{"formula": "LiZnF3", "sg": "R3c", "xc": "DFT (r2SCAN)", "calculated Eg^dir [eV]": 5.23}
{"formula": "Cs2Rb2CdP2", "sg": "R-3m", "xc": "hybrid DFT (HSE06)", "calculated Eg^dir [eV]": 1.66, "calculated band gap including spin-orbit coupling [eV]": 1.40}
{"formula": "CaY2SnO6", "sg": "R-3", "xc": "hybrid DFT (HSE06)", "calculated Eg^dir [eV]": 5.96, "calculated band gap including spin-orbit coupling [eV]": 5.69, "calculated spin-orbit-corrected direct band-gap energy [eV]": 5.95}
{"formula": "BeGa2S4", "sg": "I-4", "xc": "hybrid DFT (HSE06)", "calculated Eg^dir [eV]": 3.88, "calculated band gap including spin-orbit coupling [eV]": 3.86}
{"formula": "LiSrInAs2", "sg": "C2/m", "xc": "hybrid DFT (HSE06)", "calculated Eg^dir [eV]": 0.75, "calculated band gap including spin-orbit coupling [eV]": 0.72}
{"formula": "Nd3MnGaS7", "sg": "P63", "xc": "hybrid DFT (HSE06)", "remark": "4f levels left out", "calculated Eg^dir [eV]": 2.96}
{"formula": "CaTe3O8", "sg": "C2/c", "xc": "hybrid DFT (HSE06)", "calculated Eg^dir [eV]": 3.76, "calculated band gap including spin-orbit coupling [eV]": 3.65, "calculated spin-orbit-corrected direct band-gap energy [eV]": 3.72}
{"formula": "CaMnO3 (calcium manganite)", "sg": "Pnma", "expt.": "optical gap = 1.55 eV (at room temperature, from the onset of optical conductivity), band gap = 1.55 eV (onset of optical conductivity)", "xc": "GW (G0W0 from r2SCAN)", "calculated Eg^dir [eV]": 2.27, "calculated band gap including spin-orbit coupling [eV]": 2.27, "Z factor at the valence band edge": 0.69, "QP weight at the CBM": 0.69}
{"formula": "RbTlIn2I6", "sg": "R3", "xc": "r2SCAN+rVV10", "calculated Eg^dir [eV]": 1.06, "calculated band gap including spin-orbit coupling [eV]": 0.69}
{"formula": "La9Sb16Br3", "sg": "P63/m", "xc": "hybrid DFT (HSE06)", "calculated Eg^dir [eV]": 0.42}
{"formula": "Na6PoO5", "sg": "I4mm", "xc": "hybrid DFT (HSE06)", "calculated Eg^dir [eV]": 3.23, "calculated band gap including spin-orbit coupling [eV]": 2.62, "calculated spin-orbit-corrected direct band-gap energy [eV]": 2.67}
{"formula": "RbNiRhBr6", "sg": "P312", "xc": "hybrid DFT (HSE06)", "calculated Eg^dir [eV]": 3.09}
{"formula": "C2H9NO6P2", "sg": "P-1", "xc": "GW (G0W0 from r2SCAN)", "calculated Eg^dir [eV]": 9.28, "Z factor at the valence band edge": 0.82, "QP weight at the CBM": 0.87}
{"formula": "LaSiF7", "sg": "P21/m", "xc": "hybrid DFT (HSE06)", "calculated Eg^dir [eV]": 9.64, "calculated band gap including spin-orbit coupling [eV]": 9.56}
{"formula": "LiGeSbF6", "sg": "P3", "xc": "hybrid DFT (HSE06)", "calculated Eg^dir [eV]": 5.51, "calculated band gap including spin-orbit coupling [eV]": 5.19, "calculated spin-orbit-corrected direct band-gap energy [eV]": 5.35}
{"formula": "TiIr2Be", "sg": "Fm-3m", "xc": "hybrid DFT (HSE06)", "calculated Eg^dir [eV]": 0.43, "calculated band gap including spin-orbit coupling [eV]": 0.26, "calculated spin-orbit-corrected direct band-gap energy [eV]": 0.35}
{"formula": "Ba2Ta2TeO10", "sg": "Pbca", "xc": "hybrid DFT (HSE06)", "calculated Eg^dir [eV]": 5.05, "calculated band gap including spin-orbit coupling [eV]": 5.03, "calculated spin-orbit-corrected direct band-gap energy [eV]": 5.05}
{"formula": "Rb2SmTbO4", "sg": "P2/m", "xc": "hybrid DFT (HSE06)", "remark": "4f levels left out", "calculated Eg^dir [eV]": 4.97}
{"formula": "CuSbOS", "sg": "Pbcm", "xc": "DFT (r2SCAN)", "calculated Eg^dir [eV]": 0.89, "calculated band gap including spin-orbit coupling [eV]": 0.82}
{"formula": "C4H18Cl2CuN10O2", "sg": "P-1", "xc": "hybrid DFT (HSE06)", "calculated Eg^dir [eV]": 4.39}
{"formula": "K2Y2HfSe6", "sg": "C2/m", "xc": "hybrid DFT (HSE06)", "calculated Eg^dir [eV]": 2.92, "calculated band gap including spin-orbit coupling [eV]": 2.21, "calculated spin-orbit-corrected direct band-gap energy [eV]": 2.90}
{"formula": "HP-bismuth oxide", "expt.": "Bi2O3 (phase not stated): band gap = 2.8 eV (n-type electrode); Bi2O3 (β, tetragonal, P-421c): band gap = 2.58 eV", "xc": "GW (G0W0 from r2SCAN)", "calculated Eg^dir [eV]": 2.82, "Z factor at the valence band edge": 0.76, "QP weight at the CBM": 0.82, "calculated band gap including spin-orbit coupling [eV]": 2.70, "calculated spin-orbit-corrected direct band-gap energy [eV]": 2.70}
{"formula": "RaMnCl5", "sg": "Cc", "xc": "r2SCAN+U+rVV10", "calculated Eg^dir [eV]": 1.43, "calculated band gap including spin-orbit coupling [eV]": 1.41}
{"formula": "ZnNiMnO4", "sg": "P4122", "xc": "hybrid DFT (HSE06)", "calculated Eg^dir [eV]": 2.90}